[CHGNet 0.3.0 (machine-learned potential)] Mo2Co2Ni in I4/mmm: volume = 13 Å³/atom
[PBE+D3(BJ)] Sb (elemental antimony) in P63/mmc: volume = 26 Å³/atom; vs lab value: volume 25.11 Å³/atom (diffraction)
[PET-OMat-S (machine-learned potential)] cobalt(II) chromite spinel: volume = 11 Å³/atom; vs lab value: volume 10.34 Å³/atom (diffraction)
[DFT-PBEsol] Fe3Co2Ni2 in Cm, +3% biaxial strain in the (010) plane: volume = 11 Å³/atom
[PBE+D3(BJ)] PtS2 (platinum disulphide) in P-3m1: volume = 17 Å³/atom; vs lab value: volume 18.26 Å³/atom (diffraction)
[rigid-ion Morse (force field)] Zn3MgO4 in R3m, -2% uniaxial strain along [1-100]: volume = 12 Å³/atom
[MACE-MPA-0 (machine-learned potential)] MnCuSb in I-4m2, -1% biaxial strain in the (001) plane: volume = 19 Å³/atom
[r2SCAN+rVV10] Ni2GeSi in P21: volume = 12 Å³/atom
[DFT-PBE] NbGeC2 in P63mc, at 6 GPa: volume = 13 Å³/atom
[PBE+rVV10L] InAs (indium monoarsenide) in Immm: volume = 23 Å³/atom; vs lab value: InAs (F-43m): volume 27.79 Å³/atom (diffraction)
[PET-OMat-S (machine-learned potential)] La2Zn17 in R-3m, +2.25% uniaxial strain along [1-100]: volume = 17 Å³/atom; vs lab value: unstrained La2Zn17 (R-3m): volume 16.89 Å³/atom (diffraction)
[DFT-PBEsol] NdOBr in Cmme: volume = 20 Å³/atom; vs lab value: NdOBr (P4/nmm): volume 20.49 Å³/atom (diffraction)
[PET-OMat-S (machine-learned potential)] ZrPbAg2S4 in C2/m: volume = 23 Å³/atom
[PET-OMAD-S+D3(BJ) (machine-learned potential)] chalcopyrite magnesium silicon nitride, +2% uniaxial strain along [110]: volume = 10 Å³/atom
[PBE+D3(BJ)] Ga4SeS3 in P3m1, -1.6% biaxial strain in the (0001) plane: volume = 22 Å³/atom
[rigid-ion Morse (force field)] GeSi2O6 in C222, +0.5% uniaxial strain along [001]: volume = 15 Å³/atom
[DFT-PBEsol] TiSeS in Imma: volume = 20 Å³/atom
[DFT (LDA)] cubic cesium thallium trichloride in Fm-3m: volume = 32 Å³/atom
[DFT-PBEsol] Ti2NbTaSi4 in Pmmm, at 2.5 GPa: volume = 15 Å³/atom
[GFN1-xTB (tight binding)] InB5N4P2 in Amm2: volume = 14 Å³/atom
[r2SCAN+rVV10] FeBr3 (iron tribromide) in R-3, +2.4% biaxial strain in the (0001) plane: volume = 28 Å³/atom
[DFT (LDA)] NaBiPI in R3m: volume = 28 Å³/atom
[PET-OMat-S+D3(BJ) (machine-learned potential)] YScO3 in P63/mmc, at 6 GPa: volume = 13 Å³/atom
[MACE-MPA-0 (machine-learned potential)] Sn2Fe3La in P6/mmm: volume = 19 Å³/atom